4H-SiC, -0.8% uniaxial strain along [0001] by DFT-PBE => volume 10.5 Å^3/atom [experimental value: unstrained SiC (R3m): volume 10.35 Å³/atom (diffraction)]
HfSi5N8 (space group Pm, monoclinic) by SevenNet-l3i5 (machine-learned potential) => volume 11.7 Å^3/atom
Zr2Ge2SeO (space group P4mm, tetragonal) by MACE-MPA-0 (machine-learned potential) => volume 17.3 Å^3/atom
ordered Sn1.5GeSi0.5N4 (space group Pm, monoclinic), +2% biaxial strain in the (001) plane by PET-OMat-S (machine-learned potential) => volume 14.8 Å^3/atom
ordered Sc0.75In0.25N (space group C2/m, monoclinic), -1.5% uniaxial strain along [001] by PET-OMat-S (machine-learned potential) => volume 11.8 Å^3/atom
SnO2 (space group C2/m, monoclinic) by rigid-ion Morse (force field) => volume 13.9 Å^3/atom [experimental value: SnO2 (P42/mnm): volume 11.91 Å³/atom (diffraction)]
tetrataenite (FeNi) by PET-OMat-S (machine-learned potential) => volume 11.2 Å^3/atom [experimental value: volume 11.49 Å³/atom (diffraction)]
SnSi5 (space group P21/m, monoclinic), -2% biaxial strain in the (001) plane by GFN1-xTB (tight binding) => volume 22.8 Å^3/atom
SnZnO2 (space group R-3m), at 12 GPa by DFT-r2SCAN => volume 11.7 Å^3/atom
Al2CoZr6 (space group P-62m, hexagonal), +1.5% uniaxial strain along [11-20] by DFT-PBEsol => volume 19.6 Å^3/atom
ZnSiO3 (space group Ibam, orthorhombic), +0.5% uniaxial strain along [010] by DFT-PBEsol => volume 14.1 Å^3/atom [experimental value: unstrained ZnSiO3 (C2/c): volume 11.05 Å³/atom (diffraction)]
Sr2HfTiO6 (space group P4/mmm), +3% biaxial strain in the (110) plane by DFT-PBE => volume 13.8 Å^3/atom
ordered Ga0.5Al0.5P0.75As0.25 (space group Pm, monoclinic), +3.6% uniaxial strain along [100] by PET-MAD-S 1.6 (machine-learned potential) => volume 21.4 Å^3/atom
TaTiHfN3 (space group P3m1, trigonal) by PET-OMat-S (machine-learned potential) => volume 10.7 Å^3/atom
Zn2CdSeTe2 (space group Cm, monoclinic), -1.2% biaxial strain in the (010) plane by Stillinger-Weber (force field) => volume 27.7 Å^3/atom
ordered InP0.25As0.5Sb0.25 (space group Pmm2, orthorhombic), -2.4% biaxial strain in the (001) plane by GFN1-xTB (tight binding) => volume 28.6 Å^3/atom